Calculations on CdZnTi2O6 (R3) (-0.5% biaxial strain in the (0001) plane) with GGA-PBEsol yield a volume of 10.9 Å³ per atom. With PBE+D3(BJ), we obtain for ordered W0.75Mo0.25S0.5Se1.5 (P3m1) (uniaxial strain ε = +1.2% along [11-20]) a volume of 19.3 Å³ per atom. With GGA-PBE, we obtain for PbTaCSn (Pmm2) a volume of 24.3 Å³ per atom. Calculations on pyrite-type RuS2 (Pa-3) with PET-OMat-S (machine-learned potential) yield a volume of 15.0 Å³ per atom. Experimentally, it has a volume of 14.72 Å³/atom (diffraction). With SevenNet-0 (machine-learned potential), we obtain for VCr7N8 (P3m1) (remark: doubtful) a volume of 8.4 Å³ per atom. Calculations on Zr6TiGeO16 (C2) (under biaxial strain of -3.6% in the (001) plane) with SevenNet-l3i5+D3(BJ) (machine-learned potential) yield a volume of 11.0 Å³ per atom. With LDA, we obtain for AlCu (R-3m) a volume of 12.7 Å³ per atom. Measurements on AlCu (C2/m) find a volume of 14.03 Å³/atom (diffraction). Calculations on Pb3ZrHf2O9 (Cmm2) with GGA-PBE yield a volume of 14.7 Å³ per atom. With GGA-PBEsol, we obtain for LaMnAg2 (P4/mmm) a volume of 20.3 Å³ per atom. Calculations on TaVSe5 (Pm) (under biaxial strain of -1% in the (001) plane) with PET-OMat-S+D3(BJ) (machine-learned potential) yield a volume of 26.9 Å³ per atom. With PBE+D3(BJ), we obtain for 1T-NbTe2 (P-3m1) a volume of 25.1 Å³ per atom. In experiments on NbTe2 (C2/m), the volume is 26.20 Å³/atom (diffraction). With rev-vdW-DF2, we obtain for CoSBr (Pmmn) a volume of 19.5 Å³ per atom.